Simulation summary

crystal & symmetry & measured & method & result \\
\hline
K$_2$SrCu$_4$O$_8$ & #71 & - & r2SCAN & shear modulus 22 GPa; E 59 GPa \\
SrMoN$_2$ & #194 & - & r2SCAN & shear modulus 138 GPa; E 341 GPa \\
Sc$_2$NiAs & #38 & - & r2SCAN & ρ 5.26 g/cm3; formation energy with respect to competing phases 36 meV per atom; cohesion energy 4.89 eV atom⁻¹; total density of states (TDOS) at E$_F$ 0.44 per eV per atom \\
Ba$_2$CdHfO$_5$ & #62 & - & r2SCAN & volume 16.7 Å³ per atom \\
rocksalt LaP & #225 & bulk modulus = 67 GPa & r2SCAN & bulk elastic modulus 76 GPa \\
Sc$_2$ZrN$_3$ & #194 & - & r2SCAN & shear modulus 164 GPa; E 397 GPa \\
tetragonal SrTiO$_3$ & - & volume = 11.84 Å³/atom (diffraction) & HSE06 & volume 11.8 Å³ per atom \\
ScTi2Mo2Tc2 & R-3m & - & r2SCAN & volume 15.8 Å³ per atom \\